First-principles data

Q: What does DFT-PBE give for ordered Zr$_{0.25}$Ti$_{0.75}$O$_2$ in I$\bar{4}$2m, #121?
A: The volume is 10.5 Å³/atom.

Task: estimate the GFN1-xTB (tight binding) result for niobium (at 8 GPa).
Answer: volume 17.9 Å³/atom
Experimentally, Nb (Im-3m) at ambient pressure has a volume of 18.07 Å³/atom (diffraction).

Task: estimate the DFT-PBE result for cubic CuIr$_2$S$_4$ (-4.5% (001) biaxial strain).
Answer: volume 16.7 Å³/atom
When unstrained CuIr2S4 (Fd-3m) is measured, the volume is 17.05 Å³/atom (295 K, diffraction).

Task: estimate the PET-OMAD-S (machine-learned potential) result for Ge2SSe in R-3m.
Answer: volume 20.2 Å³/atom

Q: What does DFT (LDA) give for ordered Sc$_{0.75}$Al$_{0.25}$N in C2/m, #12 (-1.6% (001) biaxial strain)?
A: The volume is 10.0 Å³/atom.

Q: What does DFT-PBEsol give for NaCl-type holmium bismuthide (remark: not the ground state)?
A: The volume is 30.7 Å³/atom.
In the lab, HoBi (Fm-3m) shows a volume of 30.20 Å³/atom (diffraction).

Task: estimate the DFT (r2SCAN) result for IrSn4 in Ccce (-1.5% biaxial strain in the (001) plane).
Answer: volume 22.9 Å³/atom
As measured, unstrained IrSn4 (I41/acd) has a volume of 22.66 Å³/atom (diffraction).

Task: estimate the DFT-PBEsol result for ordered Ge$_{0.125}$Si$_{0.875}$ in R3, #146 (-1% (0001) biaxial strain).
Answer: volume 18.1 Å³/atom

Task: estimate the GFN1-xTB (tight binding) result for PbSi$_7$C$_8$ in P3m1, #156 (at 20 GPa).
Answer: volume 10.9 Å³/atom

Q: What does MACE-MPA-0 (machine-learned potential) give for Ca$_2$RhO$_4$ in Cmce, #64?
A: The volume is 12.8 Å³/atom.

Task: estimate the optB88-vdW result for LaOH in Fddd, #70 (at 9 GPa).
Answer: volume 16.1 Å³/atom

Task: estimate the DFT-PBE result for cadmium chromium sulfide thiospinel (+1.5% (001) biaxial strain).
Answer: volume 19.8 Å³/atom
Measurements on unstrained CdCr2S4 (Fd-3m) find a volume of 19.05 Å³/atom (diffraction).

Task: estimate the DFT-PBE result for Co3BiO8 in R-3m.
Answer: volume 12.3 Å³/atom

Task: estimate the vdW-DF-cx result for ordered Hf$_{0.5}$Zr$_{0.5}$Cl$_4$ in P2, #3 (at 4 GPa).
Answer: volume 22.4 Å³/atom

Q: What does r2SCAN+rVV10 give for silicon (at 1.5 GPa)?
A: The volume is 19.7 Å³/atom.
Experimentally, Si (Fd-3m) at ambient pressure has a volume of 20.02 Å³/atom (300 K, diffraction).

Q: What does PET-OMat-S (machine-learned potential) give for Ca$_2$TiSnO$_6$ in P4/mmm, #123 (at 12 GPa)?
A: The volume is 11.8 Å³/atom.

Q: What does PET-MAD-S 1.6 (machine-learned potential) give for cesium silver antimony bromide in P4/mmm, #123 (P4/mmm-ordered, unlike-pair fraction 67%)?
A: The volume is 35.6 Å³/atom.

Task: estimate the DFT-PBEsol result for TaNbCN in P63mc (+1.6% biaxial strain in the (0001) plane).
Answer: volume 11.2 Å³/atom

Task: estimate the PET-MAD-S 1.6 (machine-learned potential) result for scandium monotelluride in Fm$\bar{3}$m, #225.
Answer: volume 25.4 Å³/atom
Measurements on ScTe (P63/mmc) find a volume of 24.71 Å³/atom (293 K, diffraction).

Q: What does DFT-PBEsol give for 2H-LiNbS$_2$ (at 4 GPa)?
A: The volume is 14.8 Å³/atom.
In the lab, LiNbS2 (P63/mmc) at ambient pressure shows a volume of 15.49 Å³/atom (diffraction).

Q: What does DFT-PBE give for ordered GeS$_{0.75}$Se$_{0.25}$ in R$\bar{3}$m, #166 (at 1.5 GPa)?
A: The volume is 20.2 Å³/atom.

Task: estimate the EAM (force field) result for TaW3Ag in Cm (at 7.5 GPa).
Answer: volume 16.4 Å³/atom

Task: estimate the DFT-PBE result for ordered Sn$_{0.5}$Si$_{0.5}$C in P6$_3$mc, #186.
Answer: volume 13.4 Å³/atom

Task: estimate the DFT (LDA) result for ZrSSe in P$\bar{3}$m1, #164.
Answer: volume 22.1 Å³/atom

Q: What does PET-OMAD-S (machine-learned potential) give for ordered Cd$_{0.5}$Hg$_{0.5}$Se$_{0.5}$Te$_{0.5}$ in R3m, #160 (under uniaxial strain of +0.5% in the [0001] direction)?
A: The volume is 31.5 Å³/atom.

Task: estimate the DFT-PBEsol result for ordered CuIn$_{0.25}$Ga$_{0.75}$O$_2$ in P$\bar{3}$m1, #164.
Answer: volume 11.6 Å³/atom

Task: estimate the DFT-PBE result for Cs2SnPbCl6 in P4/mmm (-1% biaxial strain in the (001) plane).
Answer: volume 35.2 Å³/atom

Task: estimate the revPBE result for magnesite (magnesium carbonate).
Answer: volume 10.0 Å³/atom
Measurements on MgCO3 (R-3c) find a volume of 9.31 Å³/atom (297 K, diffraction).

Task: estimate the DFT-PBEsol result for NbAlC$_2$ in P4/mmm, #123.
Answer: volume 10.4 Å³/atom

Task: estimate the DFT-PBEsol result for cubic perovskite cesium magnesium fluoride.
Answer: volume 14.6 Å³/atom

Q: What does DFT (LDA) give for Rb2CsScF6 in I4/m?
A: The volume is 18.6 Å³/atom.

Task: estimate the WC result for titanium orthosilicate in P$\bar{3}$m1, #164.
Answer: volume 20.5 Å³/atom